{"formula": "CdBeTe2", "sg": "Pna21", "case": "start: r²SCAN", "xc": "G₀W₀@r2SCAN", "least direct gap by G0W0 from r2SCAN [eV]": 3.12, "excess of the least direct gap over the band gap by G0W0 from r2SCAN [eV]": 0.00}
{"formula": "CaTeO3", "sg": "P21", "case": "start: r²SCAN", "xc": "G₀W₀@r2SCAN", "least direct gap by G0W0 from r2SCAN [eV]": 5.55, "excess of the least direct gap over the band gap by G0W0 from r2SCAN [eV]": 0.00}
{"formula": "CdMg₂Te₃", "sg": "Cc, no. 9", "case": "start: r²SCAN", "xc": "G₀W₀@r2SCAN", "least direct gap by G0W0 from r2SCAN [eV]": 3.23, "excess of the least direct gap over the band gap by G0W0 from r2SCAN [eV]": 0.00}
{"formula": "ordered MoTe₀.₅Se₁.₅", "sg": "P3m1, no. 156", "case": "start: r²SCAN", "xc": "G₀W₀@r2SCAN", "least direct gap by G0W0 from r2SCAN [eV]": 1.26, "excess of the least direct gap over the band gap by G0W0 from r2SCAN [eV]": 0.22, "experiment": "MoTe0.5Se1.5 (alloy, P63/mmc): optical gap = 1.42 eV (1 layer, photoluminescence peak)"}